crystal	space group	system	lab value	method	remark	result
Cs2TiClBr5	I4mm	-	-	PET-OMat-S+D3(BJ) (machine-learned potential)	-	shear modulus (Hill average) 6.28 GPa; Young's modulus (Hill average) 16.10 GPa; elastic constant C11 22.15 GPa; elastic constant C12 5.30 GPa; elastic constant C13 9.44 GPa; elastic constant C33 18.32 GPa
Cr3Si-type Mo3Si	-	Au_Si, sublattice concentration 1/8	-	HSE06 hybrid DFT	-	density of states within about 0.4 eV of the Fermi level 0.400 states/eV per atom
IrSn3Pb	Aem2	-	-	PET-MAD-S 1.6 (machine-learned potential)	-	transverse speed of sound in a polycrystal 1.722 km/s; elastic Debye temperature 197.1 K
AlB2PAs2	Imm2	B_As^×, 30-atom simulation cell, with respect to the elemental phases	-	SCAN+rVV10	doubtful: it includes the strain energy of another functional's geometry	formation energy 2.97 eV
CaO2 (010) surface	C2/c	d_slab = 3.5 Å	-	MACE-MPA-0 (machine-learned potential)	-	surface energy 1.01 J/m²
Mg4SnSiO8	P3m1	Sn_i^×, 42-atom simulation cell, with respect to the elemental phases	-	GAM	-	formation energy 3.13 eV
Cs2PdHgCl6	I4/mmm	-	a = 7.432, c = 10.874 Å (diffraction)	r2SCAN meta-GGA	-	lattice constant a 7.491 Å; lattice constant c 10.76 Å
TaMoN	R3m	(11-20) surface, 7.4 Å film	-	DFT (PBEsol)	-	surface energy 2.96 J/m²
CaCu2GeS4 (100) surface	I-42m	d_slab = 8.7 Å	-	PET-OMat-S+D3(BJ) (machine-learned potential)	-	surface energy 0.83 J/m²
MgLaRhSi2	F222	-	-	r2SCAN+SOC	-	volume 18.9 Å³ per atom
BaSrBiF2 (100) surface	I4mm	d_slab = 8.2 Å	-	DFT (PBEsol)	-	mean distance to the nearest neighbour 2.580 Å; distance between the film's outermost nuclei 6.410 Å; shortest distance between two atoms 2.325 Å
Ba2Ag5BiS6	C2/m	P_S (next to 1 Ag, 3 Ba and 2 Bi), sublattice concentration 1/18	-	AM05	doubtful: it includes the strain energy of another functional's geometry	substitution energy 1.87 eV
AgCu9	Pmmm	(110) surface, 6.3 Å film	-	r2SCAN-L	doubtful	work function 4.69 eV
Fe2Ni7	P-31m	neutral Fe vacancy, 27-atom cell	-	DFT (PBEsol)	doubtful	net spin moment of the cell 27.06 μB
SrPd6Sb4	P-6m2	Y_Sr, sublattice concentration 1/6	-	DFT (PBEsol)	-	lattice constant a 7.620 Å; lattice constant c 4.224 Å; mean distance from the doped site to its 12 nearest neighbours 3.299 Å; change in volume per atom -0.319 %
Zr2N	I41/amd	(001) surface, 7.1 Å film	-	DFT (PBEsol)	-	work function 3.28 eV
La3Mn2Sb3O14	R-3m	Al substituting for Mn (8-fold site), 1 in 4	-	r2SCAN meta-GGA	doubtful: the moment doesn't fit the electron count, so bands are partly filled on this k-mesh	net spin moment of the cell 14.37 μB; largest spin moment on one atom 4.393 μB
V2MoO6	P42/mnm	-	-	r2SCAN meta-GGA	-	lattice constant a 4.663 Å; lattice constant c 8.308 Å; density 5.402 g/cm³; mean distance to the nearest neighbour 1.913 Å; shortest distance between two atoms 1.881 Å
MgZnIn	-	(11-20) film, about 9 Å thick, with Tl for the outermost In	-	r2SCAN meta-GGA	-	density of states within about 0.2 eV of the Fermi level 0.351 states/eV per atom
CdPSe2S	-	sheet	-	DFT (PBEsol)	-	electron affinity 4.14 eV
Ti2Pt3S5Se5	Cm	freestanding sheet, 2L	-	HSE06+D3(BJ)	doubtful: this k-mesh is coarse for a metal	electron affinity 5.43 eV
Sr2PtNiO6 (11-20) surface	R-3	d_slab = 8.3 Å	-	PBEsol+DMFT	-	calculated band gap 0.00 eV
Fe2O3	R-3c	P_O, sublattice concentration 1/24	-	HSE06 hybrid DFT	-	largest spin moment on one atom 4.131 μB
CaAu2Si2	I4/mmm	V_Ca^×, 25-atom supercell	-	SOGGA	-	density of states within about 0.4 eV of the Fermi level 0.355 states/eV per atom